DFT results

| formula | space group | system | method | cell volume per atom [Å^3/atom] | observed |
|---|---|---|---|---|---|
| TaMo15 | Pm-3m | - | r2SCAN+SOC | 15.8 | - |
| CsBrF6 | R-3m | ε_[0001] = -3%, uniaxial | PET-MAD-S 1.6+D3(BJ) (machine-learned potential) | 17.7 | unstrained CsBrF6 (R-3): volume = 17.48 Å³/atom (diffraction) |
| MgInSnSb | P4mm | ε_[001] = -0.75%, uniaxial | GGA-PBEsol | 24.7 | - |
| PdIn2 | I4/mcm | - | SCAN+rVV10 | 19.9 | - |
| Sr4PBiS | I4mm | - | GGA-PBEsol | 34.3 | - |
| SiTe2 | Pa-3 | ε_[111] = +0.8%, uniaxial | PET-OMAD-S (machine-learned potential) | 25.6 | - |
| In4As3 | R-3m | at 4 GPa | PET-OMat-S (machine-learned potential) | 23.4 | - |
| SnPb5SeTe5 | Pm | - | GGA-PBEsol | 32.2 | - |
| Ba2VInAl2S8 | P-42m | - | GGA-PBEsol | 25.9 | - |
| Ga4In4As6BiSb | Pm | - | r²SCAN | 27.6 | - |
| CClN | Imm2 | - | r2SCAN+D3(BJ) | 21.5 | CClN (Pmmn): volume = 21.63 Å³/atom (diffraction) |
| Co2Pt2Ni3 | C2/m | ε_[010] = +0.8%, uniaxial | EAM (force field) | 11.8 | - |
| YGa5AlN7 | R3m | - | GGA-PBEsol | 9.9 | - |
| In2GaP3 | P-4m2 | - | vdW-DF3-opt2 | 24.0 | - |
| stannite-type Cu2CdSnSe4 | - | ε_[100] = -2%, uniaxial | BEEF-vdW | 26.0 | unstrained Cu2CdSnSe4 (I-42m): volume = 24.26 Å³/atom (diffraction) |
| AlB2 | P6/mmm | - | LDA | 8.3 | - |